Calculated properties

CdI2-type MgCl2, +1% biaxial strain in the (0001) plane by DFT (LDA) -> theoretical band gap 5.2 eV; vs expt.: unstrained MgCl2 (R-3m): band gap = 9.2 eV
ordered Si2.25Ge0.75N4 (P1), -1.5% biaxial strain in the (100) plane by DFT (r2SCAN) -> theoretical band gap 4.9 eV
ordered Ge0.3Si0.7 (Cm) by RPBE -> theoretical band gap 0.5 eV; vs expt.: Ge0.3Si0.7 (alloy, amorphous): optical gap = 1.5 eV (film, hydrogenated amorphous alloy)
BN, nanosheet, +1.5% biaxial strain in its plane by HSEsol -> theoretical band gap 5.8 eV
Cs2S3 (Cmc2_1), +2% biaxial strain in the (010) plane by hybrid DFT (HSE06) -> theoretical band gap 2.4 eV
K2PtBr6 (Fm-3m), at 2 GPa by SCAN -> theoretical band gap 1.0 eV
SnTe2 (Fd-3m), +3% biaxial strain in the (001) plane by DFT-PBE -> theoretical band gap 0.0 eV
ZnGeN2 (P2_1/c), -0.75% biaxial strain in the (001) plane by DFT (LDA) -> theoretical band gap 1.8 eV; vs expt.: ZnGeN2 (Pna21): band gap = 3.4 eV (vapor-liquid-solid grown, photoluminescence)
HfZrO4 (P21), +1.6% biaxial strain in the (100) plane by HSE06@PBE -> theoretical band gap 5.6 eV
BiKO2 (R-3m) by HSE06@PBE -> theoretical band gap 1.9 eV
ordered In0.75Ga0.25P (P-4m2), +1.6% biaxial strain in the (001) plane by PBE+D3 -> theoretical band gap 0.6 eV; vs expt.: In0.75Ga0.25P (P63mc): band gap = 1.6 eV (nanostructure, 10 K, photoluminescence assigned to band-to-band emission)
ordered In0.5Sc0.5N (P3m1) by hybrid DFT (HSE06) -> theoretical band gap 2.4 eV
ZnSiO3 (C2/m), -1.5% uniaxial strain along [010] by HSE06@PBE -> theoretical band gap 4.8 eV
In4GaAs2Bi3 (I-4m2) by revPBE+D3(BJ) -> theoretical band gap 0.0 eV
Ca2ZrSnO6 (P4/mmm) by GW (G₀W₀@PBE) -> theoretical band gap 4.2 eV
ordered Hf0.25Zr0.75S2 (I-42m), at 0.5 GPa by HSE06@PBE -> theoretical band gap 2.0 eV